GGA-PBE run on MgSnN₂ in I4̄2d finished: Debye temperature Θ_D from the average sound velocity = 474.6 K
r2SCAN meta-GGA run on GaBAs₂ in P4̄m2 finished: Debye temperature Θ_D from the average sound velocity = 466.0 K
GGA-PBE run on YInN2 in P4/nmm finished: Debye temperature Θ_D from the average sound velocity = 518.1 K
GGA-PBEsol run on WP in P6̄m2 finished: Debye temperature Θ_D from the average sound velocity = 473.0 K; vs experiment: WP (Pnma): Debye temperature = 472 K (single crystal, calorimetric, low-temperature specific heat)
GGA-PBEsol run on Al3P2As in Imm2, on the lattice of Ga3P2As finished: Debye temperature Θ_D from the average sound velocity = 468.5 K
GGA-PBE run on ordered Hg₀.₅Mg₀.₅S in P3m1 finished: Debye temperature Θ_D from the average sound velocity = 214.7 K
r2SCAN meta-GGA run on wurtzite CdTe in P63mc finished: Debye temperature Θ_D from the average sound velocity = 160.7 K; vs experiment: CdTe (F-43m): Debye temperature = 162.7 K (single crystal, from elastic constants)
AM05 run on wurtzite InP in P63mc finished: Debye temperature Θ_D from the average sound velocity = 294.4 K; vs experiment: InP (F-43m): Debye temperature = 425 K
rev-vdW-DF2 run on ordered RbCaCl₂.₅Br₀.₅ in Cmmm finished: Debye temperature Θ_D from the average sound velocity = 240.2 K
GGA-PBE run on ordered Ba₀.₅Ca₀.₅ZrO₃ in Pmm2 finished: Debye temperature Θ_D from the average sound velocity = 464.5 K
r2SCAN meta-GGA run on NaLiTe in P4/nmm finished: Debye temperature Θ_D from the average sound velocity = 240.8 K
GGA-PBEsol run on In₂GaP₂As in P3m1 finished: Debye temperature Θ_D from the average sound velocity = 303.9 K